tetragonal IrRh in P4/mmm, (001) in-plane biaxial strain of -0.75%
functional: PET-OMAD-S (machine-learned potential)
average volume per atom: 14 Å3/atom

Sn2SSe in Pmn21
functional: rev-vdW-DF2
first-shell S bond distance (max.): 2.714 Å

proustite (silver thioarsenite), (0001) in-plane biaxial strain of -2.4%
functional: DFT (r2SCAN)
out-of-plane strain ε⊥ for the (0001) orientation: 4.487 %

tetragonal Al3Sb2P in I-4m2
functional: DFT (LDA)
calculated electronic band gap: 0.7 eV

rock-salt TiN in Fm-3m, +2% uniaxial strain along [001]
functional: DFT-PBEsol
N(EF): 0.415 states/eV per atom
average Fermi velocity: 7.212 10⁵ m/s
E_strain: 6.767 meV atom⁻¹
uniaxial tensile stress (negative in compression): 11.12 GPa

NaCl-type cesium fluoride
functional: AM05
average volume per atom: 28 Å3/atom
experimental value: volume 27.11 Å³/atom (diffraction)

rhombohedral CrGaO3 in R32, (0001) in-plane biaxial strain of +2.25%
functional: DFT-PBEsol
calculated electronic band gap: 1.7 eV

Pb2NiZn7O10 in P3m1
functional: PBE+U
average volume per atom: 14 Å3/atom

trigonal Cs3BiSbCl9 in P3m1
functional: PET-OMat-S (machine-learned potential)
remark: without LO-TO splitting
highest optical phonon frequency at Γ: 289 cm⁻¹

orthorhombic TiTaVN3 in Imm2
functional: AM05
average volume per atom: 10 Å3/atom

S in Pm-3m
functional: DFT (LDA)
D(E) averaged from about 0.2 eV below to about 0.2 eV above EF: 0.451 states/eV per atom
average Fermi velocity: 14.92 10⁵ m/s

rhombohedral CSi7 in R3m
functional: DFT (r2SCAN)
heat of formation: 0.2 eV per atom

tetragonal NbMoCo6 in P4/mmm
functional: PET-OMat-S (machine-learned potential)
bulk elastic modulus: 215 GPa

Pd in Fm-3m, -0.5% uniaxial strain along [111]
functional: DFT-PBE
average volume per atom: 15 Å3/atom
experimental value: unstrained Pd (Fm-3m): volume 14.71 Å³/atom (diffraction)

HfZrGe2O8 in I-4m2
functional: DFT-PBE
heat of formation: -2.5 eV per atom

monoclinic chromium(II,III) fluoride in C2/c
functional: hybrid DFT (HSE06)
calculated electronic band gap: 2.4 eV

orthorhombic Mg3HgSTe3 in Pmm2, ε = +1% along [100], all other strain components zero
functional: LAK
average electron effective mass: 0.22 m_0

cubic indium in Pm-3m
functional: revPBE+SOC
D(E) averaged from about 0.2 eV below to about 0.2 eV above EF: 0.559 states/eV per atom
average Fermi velocity: 12.88 10⁵ m/s

orthorhombic AgCuAu2Sn2 in Immm, (010) in-plane biaxial strain of +1%
functional: vdW-DF-cx
remark: doubtful: it relaxed to a cell whose proportions differ from the given one's by over 8%
D(E) averaged from about 0.2 eV below to about 0.2 eV above EF: 0.326 states/eV per atom
E_strain: 1.308 meV atom⁻¹
avg. in-plane stress (+ = tension): 1.083 GPa

trigonal Ni3CoAl6 in P3m1, constrained to the Ru3CoAl6 lattice
functional: DFT-PBEsol
D(E) averaged from about 0.2 eV below to about 0.2 eV above EF: 0.422 states/eV per atom

cubic vanadium nitride in Fm-3m
functional: DFT-PBE
bulk elastic modulus: 314 GPa
experimental value: VN (B1, Fm-3m): bulk modulus 268 GPa (film on MgO substrate)

monoclinic In4S3Se3 in P2/m, (001) in-plane biaxial strain of +3%
functional: r2SCAN+D3(BJ)
E_strain: 17.61 meV atom⁻¹
avg. in-plane stress (+ = tension): 3.725 GPa

rhombohedral Li2HfMoO6 in R3
functional: DFT-PBE
average volume per atom: 11 Å3/atom

monoclinic La2Cl3Br3 in Pm
functional: DFT-PBEsol
average volume per atom: 28 Å3/atom

tetragonal molybdenum phosphide in I41md, constrained to the TaP lattice
functional: DFT-PBEsol
D(E) averaged from about 0.2 eV below to about 0.2 eV above EF: 0.655 states/eV per atom
average Fermi velocity: 3.786 10⁵ m/s

rhombohedral ScGaO3 in R3c, under uniaxial strain of -3% in the [0001] direction
functional: DFT-PBEsol
remark: doubtful
directional harmonic mean hole mass ⟨1/mh*⟩⁻¹: 0.969 m_0

hexagonal YNbSe4 in P-6m2, constrained to the ScNbSe4 lattice
functional: PBE+D3(BJ)
D(E) averaged from about 0.2 eV below to about 0.2 eV above EF: 1.008 states/eV per atom

orthorhombic Ga2AlAs3 in Imm2, (001) in-plane biaxial strain of -0.8%
functional: DFT-PBEsol
average volume per atom: 23 Å3/atom

orthorhombic Ga3AlB2N6 in Amm2, at p = 0.5 GPa
functional: rev-vdW-DF2
cell parameter a: 6.516 Å
cell parameter along the b axis: 2.898 Å
lattice parameter c: 15.76 Å
calculated density: 3.815 g/cm³
mean nearest-neighbour (NN) spacing: 1.637 Å
distance from aluminum to the closest atom in its first coordination shell: 1.770 Å

2H-tungsten diselenide, +2.4% biaxial (0001) strain at constant perpendicular cell length
functional: PBE+D3(BJ)
E_strain: 15.66 meV atom⁻¹
avg. in-plane stress (+ = tension): 5.206 GPa

layered perovskite K2La2Ti3O10, (110) in-plane biaxial strain of -0.8%
functional: MACE-MPA-0 (machine-learned potential)
average volume per atom: 13 Å3/atom

Si5CGe4 in R3m, +3% biaxial strain in the (0001) plane
functional: DFT-PBE
average volume per atom: 21 Å3/atom